{"compound": "Pt2 Ta1", "space_group": "No. 63", "system": "ε_[100] = -1.5%, uniaxial", "method": "optB88-vdW", "volume [Å³/atom]": 16.3, "experiment": "unstrained Pt2 Ta1 (Cmcm): volume = 15.90 Å³/atom (diffraction)"}
{"compound": "Ir7 Rh2", "space_group": "No. 162", "method": "MACE-MPA-0 (machine-learned potential)", "volume [Å³/atom]": 14.3}
{"compound": "Ag3 Ca1 Ga2", "space_group": "No. 65", "system": "biaxial ε_∥ = +1%, (001) plane", "method": "r2SCAN-L", "volume [Å³/atom]": 20.0}
{"compound": "Lu2ScSn3O6", "space_group": "C2/m", "method": "GGA-PBEsol", "volume [Å³/atom]": 15.8}
{"compound": "Al1 Ga1 N4 Sc2", "space_group": "No. 12", "system": "biaxial ε_∥ = +1.2%, (001) plane", "method": "PET-OMAD-S (machine-learned potential)", "volume [Å³/atom]": 10.1}
{"compound": "Al3 Au2 Sc2 Zn1", "space_group": "No. 115", "method": "SevenNet-l3i5 (machine-learned potential)", "volume [Å³/atom]": 17.4}
{"compound": "Al2 In1 N5 Sc2", "space_group": "No. 12", "method": "r²SCAN", "volume [Å³/atom]": 10.5}
{"compound": "O6 Sn1 Ti1 Zn2", "space_group": "No. 146", "method": "GGA-PBEsol", "volume [Å³/atom]": 10.7}
{"compound": "AlTe", "space_group": "R-3m", "system": "started as R-3m", "method": "r2SCAN+D3(BJ)", "volume [Å³/atom]": 31.3}
{"compound": "Ga1 Hf2", "space_group": "No. 139", "method": "N12", "volume [Å³/atom]": 19.3, "experiment": "Ga1 Hf2 (I4/mcm): volume = 19.74 Å³/atom (diffraction)"}
{"compound": "TiCoNiAl", "space_group": "F-43m", "method": "GGA-PBEsol", "volume [Å³/atom]": 12.2}
{"compound": "Au1 V1", "space_group": "No. 129", "system": "at p = 16 GPa", "method": "GGA-PBEsol", "volume [Å³/atom]": 14.0}